DFT results

Calculations on W3Se4STe (Cm, monoclinic) (at 1 GPa) with r2SCAN+rVV10 yield a theoretical smallest direct gap of 1.696 eV.

Calculations on Sn2HfSe5S (Cm) (on the lattice of Sn2PtSe5S) with HSE06+D3(BJ) yield a theoretical band gap E_g of 0.8 eV.

Calculations on Bi2SnPb (I-42d, tetragonal) with DFT (LDA) yield a theoretical band gap E_g of 0.0 eV.

With revTPSS, we obtain for AlKSe2 (I4/mcm, tetragonal) (+1.2% biaxial strain in the (001) plane) a strong optical absorption onset E_onset at 10 μm⁻¹ of 4.009 eV, a reflectivity R(λ = 589 nm) of 16.99 %, a refractive index n (λ = 589 nm) of 2.403, an Im(ñ) at 589 nm of 0.000, a refractive index n (λ = 193 nm) of 2.020 and an Im(ñ) at 193 nm of 2.078.

With hybrid DFT (HSE06), we obtain for LaTeSe2O (P4/nmm, tetragonal) (+2.25% biaxial strain in the (001) plane) a near-Fermi-level density of states (DOS, window half-width ≈ 0.2 eV) of 0.141 states/eV per atom.

With rev-vdW-DF2, we obtain for SnSe2 (R-3m, rhombohedral) a theoretical band gap E_g of 0.3 eV. When SnSe2 (P-3m1) is measured, the band gap is 1.31 eV (indirect absorption edge at 5-300 K).

Calculations on AgFe3Ti8 (P4/mmm, tetragonal) with EAM (force field) (remark: without LO-TO splitting) yield a highest-frequency Γ mode without LO–TO splitting of 285 cm^-1.

Calculations on YLaRb2O4 (P2/m, monoclinic) with DFT (PBEsol) yield an orientationally averaged effective hole mass (harmonic average) of 1.076 m_e, a Hill shear modulus of 43.04 GPa, a Young's modulus (Voigt–Reuss–Hill average) of 109.3 GPa, an isotropic Poisson ratio (VRH) of 0.269 and a polycrystalline longitudinal sound velocity of 5.055 km/s.

Calculations on RbBaTeF (P4/nmm) with DFT (PBEsol) yield an average electron effective mass of 0.59 m_e.

With rev-vdW-DF2, we obtain for MnTe2 (Cmce, orthorhombic) (-0.8% biaxial strain in the (001) plane) an a of 3.751 Å, a unit-cell edge length b of 6.394 Å, a lattice constant c of 12.75 Å, a crystal density of 6.739 g/cm³, an average nearest-neighbor distance ⟨d_NN⟩ of 2.649 Å and a shortest Mn nearest-neighbour distance of 2.649 Å. Experimentally, unstrained MnTe2 (Pa-3) has a density of 6.15 g/cm³ (from lattice constant).

With MACE-MPA-0 (machine-learned potential), we obtain for Ag2AlNaCl6 (R3, rhombohedral) (at 6 GPa) (remark: doubtful) a bulk modulus K of 57 GPa.

With LAK, we obtain for Si3GeSn2 (P3m1) (-3% biaxial strain in the (0001) plane) a near-Fermi-level density of states (DOS, window half-width ≈ 0.4 eV) of 0.156 states/eV per atom.